First-principles data

1. PtIn (space group Pm-3m): PET-OMat-S (machine-learned potential) arithmetic mean of the Voigt and Reuss shear moduli 26.46 GPa, Young's modulus E in the Hill approximation 74.41 GPa, elastic stiffness c11 151.2 GPa, elastic stiffness c12 122.2 GPa, elastic stiffness c44 39.48 GPa, Poisson's ratio (Hill) 0.406
2. WSeO6 (space group P4mm): PET-OMAD-S (machine-learned potential) arithmetic mean of the Voigt and Reuss shear moduli 67.59 GPa, Young's modulus E in the Hill approximation 166.0 GPa, elastic stiffness c11 330.1 GPa, elastic stiffness c12 135.2 GPa, elastic stiffness c13 62.12 GPa, elastic stiffness c33 65.13 GPa
3. Pt6FeMn (space group P4/mmm): SevenNet-0 (machine-learned potential) arithmetic mean of the Voigt and Reuss shear moduli 44.87 GPa, Young's modulus E in the Hill approximation 125.9 GPa, elastic stiffness c11 260.1 GPa, elastic stiffness c12 190.6 GPa, elastic stiffness c13 195.9 GPa, elastic stiffness c33 273.2 GPa
4. CaMgGe (space group F-43m): PBEsol arithmetic mean of the Voigt and Reuss shear moduli 30.91 GPa, Young's modulus E in the Hill approximation 75.31 GPa, elastic stiffness c11 98.71 GPa, elastic stiffness c12 17.45 GPa, elastic stiffness c44 25.72 GPa
5. In6PAs4Sb (space group P3m1): PET-OMat-S (machine-learned potential) arithmetic mean of the Voigt and Reuss shear moduli 23.68 GPa, Young's modulus E in the Hill approximation 60.72 GPa, elastic stiffness c11 82.02 GPa, elastic stiffness c12 30.67 GPa, elastic stiffness c13 25.68 GPa, elastic stiffness c33 90.30 GPa
6. BaSr2Ti3O9 (space group P-3m1): PBEsol arithmetic mean of the Voigt and Reuss shear moduli 116.2 GPa, Young's modulus E in the Hill approximation 287.7 GPa, elastic stiffness c11 340.0 GPa, elastic stiffness c12 105.6 GPa, elastic stiffness c13 104.5 GPa
7. 4H-SiC (space group P63mc): PET-MAD-S 1.6 (machine-learned potential) arithmetic mean of the Voigt and Reuss shear moduli 172.1 GPa, Young's modulus E in the Hill approximation 403.8 GPa, elastic stiffness c11 457.6 GPa, elastic stiffness c12 107.7 GPa, elastic stiffness c13 54.70 GPa, elastic stiffness c33 503.5 GPa; vs observed: Young's modulus = 480 GPa (4H, single crystal, 298 K, p-type layer, doubly-clamped beams, resonant beam frequency), C11 = 507 GPa (4H, 298 K, Brillouin scattering), C12 = 95 GPa (hexagonal (4H, 6H), single crystal, one value given for both 4H and 6H), C13 = 52 GPa (4H, 300 K), C33 = 565 GPa (hexagonal (4H, 6H), single crystal, one value given for both 4H and 6H); SiC (α, P63mc): shear modulus = 177 GPa (ceramic, sintered)
8. ZnCu6Mg (space group P4/mmm): PET-OMAD-S (machine-learned potential) arithmetic mean of the Voigt and Reuss shear moduli 49.82 GPa, Young's modulus E in the Hill approximation 131.1 GPa, elastic stiffness c11 151.5 GPa, elastic stiffness c12 95.99 GPa, elastic stiffness c13 103.9 GPa, elastic stiffness c33 155.2 GPa
9. ZrNb2CN2 (space group P3m1): PET-OMAD-S (machine-learned potential) arithmetic mean of the Voigt and Reuss shear moduli 131.4 GPa, Young's modulus E in the Hill approximation 338.4 GPa, elastic stiffness c11 432.8 GPa, elastic stiffness c12 151.7 GPa, elastic stiffness c13 209.0 GPa, elastic stiffness c33 381.9 GPa
10. CsCl-type SiRu: optB88-vdW arithmetic mean of the Voigt and Reuss shear moduli 91.58 GPa, Young's modulus E in the Hill approximation 243.5 GPa, elastic stiffness c11 473.7 GPa, elastic stiffness c12 119.5 GPa, elastic stiffness c44 56.94 GPa, Poisson's ratio (Hill) 0.329
11. VInY2O7 (space group Cm): PET-OMat-S+D3(BJ) (machine-learned potential) arithmetic mean of the Voigt and Reuss shear moduli 26.90 GPa, Young's modulus E in the Hill approximation 73.99 GPa, Poisson's ratio (Hill) 0.375, longitudinal sound velocity vl (polycrystalline) 5.535 km/s, polycrystalline transverse sound velocity 2.475 km/s, θD from the mean sound velocity 332.3 K
12. BaScBO3F2 (space group P-62c): SevenNet-0 (machine-learned potential) arithmetic mean of the Voigt and Reuss shear moduli 21.15 GPa, Young's modulus E in the Hill approximation 56.18 GPa, elastic stiffness c11 92.17 GPa, elastic stiffness c12 65.91 GPa, elastic stiffness c13 28.34 GPa, elastic stiffness c33 76.02 GPa
13. Cd3ZnSeTe3 (space group R3m): PET-OMat-S (machine-learned potential) arithmetic mean of the Voigt and Reuss shear moduli 15.00 GPa, Young's modulus E in the Hill approximation 39.78 GPa, elastic stiffness c11 61.10 GPa, elastic stiffness c12 27.58 GPa, elastic stiffness c13 24.34 GPa, elastic stiffness c33 68.88 GPa
14. Mo2TaNb (space group Fm-3m): PET-OMat-S (machine-learned potential) arithmetic mean of the Voigt and Reuss shear moduli 57.27 GPa, Young's modulus E in the Hill approximation 157.9 GPa, elastic stiffness c11 342.5 GPa, elastic stiffness c12 154.3 GPa, elastic stiffness c44 40.58 GPa, Poisson's ratio (Hill) 0.379
15. CSi3 (space group P-4m2): GFN1-xTB (tight binding) arithmetic mean of the Voigt and Reuss shear moduli 67.34 GPa, Young's modulus E in the Hill approximation 172.1 GPa, elastic stiffness c11 221.6 GPa, elastic stiffness c12 73.58 GPa, elastic stiffness c13 94.72 GPa, elastic stiffness c33 192.5 GPa
16. NiPd (space group Fd-3m): SevenNet-l3i5 (machine-learned potential) arithmetic mean of the Voigt and Reuss shear moduli 61.15 GPa, Young's modulus E in the Hill approximation 162.8 GPa, frequency of the highest optical mode at Γ in the computed cell 270.6 cm-1, ΔE vs. R-3m order 7.660 meV per atom, Poisson's ratio (Hill) 0.331, longitudinal sound velocity vl (polycrystalline) 4.870 km/s
17. Cs2NaInF6 (space group Fm-3m): PW91 arithmetic mean of the Voigt and Reuss shear moduli 20.86 GPa, Young's modulus E in the Hill approximation 52.90 GPa, elastic stiffness c11 64.09 GPa, elastic stiffness c12 24.89 GPa, elastic stiffness c44 21.75 GPa
18. GeSn5N8 (space group Pm): PBE arithmetic mean of the Voigt and Reuss shear moduli 34.19 GPa, Young's modulus E in the Hill approximation 90.21 GPa, Poisson's ratio (Hill) 0.319, estimated Vickers hardness (empirical correlation) 5.162 GPa, longitudinal sound velocity vl (polycrystalline) 4.759 km/s, polycrystalline transverse sound velocity 2.452 km/s
19. zincblende zinc selenide (space group F-43m): PBEsol arithmetic mean of the Voigt and Reuss shear moduli 28.62 GPa, Young's modulus E in the Hill approximation 74.83 GPa, elastic stiffness c11 88.41 GPa, elastic stiffness c12 52.97 GPa, elastic stiffness c44 39.46 GPa; vs observed: shear modulus = 29.1 GPa, Young's modulus = 70.9 GPa, C11 = 85.9 GPa (295 K, ultrasonic pulse echo), C12 = 48.81 GPa (single crystal), C44 = 44.1 GPa (298 K)